Computed values

Within PBE, TiS (space group R-3m) is found to have a formation energy of -1.3 eV atom⁻¹. Measurements on TiS (NiAs type, P63/mmc) find a formation enthalpy of -271.96 kJ/mol (298 K).
Ru3IrO8 (space group C2/m) (+0.75% biaxial strain in the (001) plane) was studied in MACE-MPA-0 (machine-learned potential), where its average volume per atom equals 11 Å^3/atom.
Within r2SCAN, GeBiSbSe₄ (space group R3m, No. 160) is found to have a calculated band-gap energy of 0.0 eV.
NbW₂MoS₈ (space group Pmm2, No. 25) (biaxially strained by +2% in the (010) plane) was studied in PBE+D3(BJ), where its average volume per atom equals 18 Å^3/atom.
In₅GaAl₂N₈ (space group Cm, No. 8) (biaxially strained by -1.2% in the (001) plane) was studied in PBEsol, where its calculated band-gap energy equals 0.5 eV.
YAlN₂ (space group P3m1, No. 156) was studied in GW (G0W0 from PBE), where its calculated direct band gap equals 3.258 eV.
Within PBE, zinc-blende InP (space group F-43m) is found to have an average volume per atom of 26 Å^3/atom. In experiments on it, the volume is 25.03 Å³/atom (diffraction).
zinc silicon nitride (ZnSiN₂) (space group R3m, No. 160) (biaxially strained by -2.4% in the (0001) plane) was studied in LDA (remark: without LO-TO splitting), where its highest Γ-point phonon frequency equals 1052 cm-1.
Within PBE+D3(BJ), Al2NP (space group P3m1) (at 20 GPa) is found to have a calculated band-gap energy of 0.0 eV.
Within revTPSS, CoNiB (space group Fmmm, No. 69) (biaxially strained by -3.6% in the (100) plane) is found to have a total magnetic moment per atom of 0.3 μ_B/atom.
Ti2TaAlC2 (space group P63/mmc) was studied in PBEsol, where its formation energy equals -0.8 eV atom⁻¹.
Within PET-OMat-S (machine-learned potential), W₆C₅ (space group C2/m, No. 12) is found to have an average volume per atom of 11 Å^3/atom.
K₂VCS (space group P6̄m2, No. 187) was studied in LDA, where its average volume per atom equals 21 Å^3/atom.
WMoN2 (space group P-3m1) (-0.5% biaxial strain in the (0001) plane) was studied in PW91, where its density of states within about 0.2 eV of the Fermi energy equals 0.451 states/eV per atom and its average band velocity magnitude at EF equals 7.210 10⁵ m/s.
Within MACE-MPA-0 (machine-learned potential), CuScSn₂O₆ (space group Pmm2, No. 25) is found to have a formation energy of -1.8 eV atom⁻¹.
Within PBE, B2 CoFe (space group Pm3̄m, No. 221) is found to have a unit-cell edge length a of 2.842 Å, a ρ_calc of 8.307 g/cm3, an average nearest-neighbour interatomic distance of 2.461 Å, a shortest Fe–neighbor distance in the first coordination shell of 2.461 Å and a maximum distance from Fe to its first-shell neighbors of 2.461 Å. Measurements on it find a = 2.85 Å (B2, 298 K) and a density of 8.23 g/cm³ (wairauite, calculated from X-ray cell).
Within r2SCAN, CdSc₂SnO₆ (space group P6̄m2, No. 187) (at 3 gigapascals) is found to have an average volume per atom of 13 Å^3/atom.
RuCoSi₄ (space group R3̄m, No. 166) (at 6 gigapascals) was studied in LDA, where its density of states within about 0.2 eV of the Fermi energy equals 0.347 states/eV per atom.
TaPF (space group P3m1) was studied in PBE+D3(BJ), where its unit-cell edge length a equals 3.233 Å, its ρ_calc equals 7.847 g/cm3 and its average nearest-neighbour interatomic distance equals 2.323 Å.
TaMoC₂ (space group P4/mmm, No. 123) was studied in r2SCAN+D3(BJ), where its average volume per atom equals 11 Å^3/atom.
Within PBE, V2S2SeTe (space group P3m1) is found to have a total magnetic moment per atom of 0.3 μ_B/atom.
Within LAK, Ta (space group Im-3m) is found to have a bulk elastic modulus of 193 GPa. In the lab, it shows a bulk modulus of 197 GPa (polycrystal, 293 K).
Within LDA, SnSb2O6 (space group R3) (+1.5% uniaxial strain along [11-20]) is found to have an average volume per atom of 15 Å^3/atom.
Ga₃AlSbAs₃ (space group Pm, No. 6) was studied in GFN1-xTB (tight binding), where its polycrystalline shear modulus in the Voigt-Reuss-Hill approximation equals 26.51 GPa, its modulus of elasticity (Hill average) equals 69.05 GPa, its νH equals 0.302, its Vickers hardness (empirical model) equals 4.003 GPa, its longitudinal wave velocity of the polycrystalline aggregate equals 4.356 km s⁻¹ and its vt (polycrystal) equals 2.318 km s⁻¹.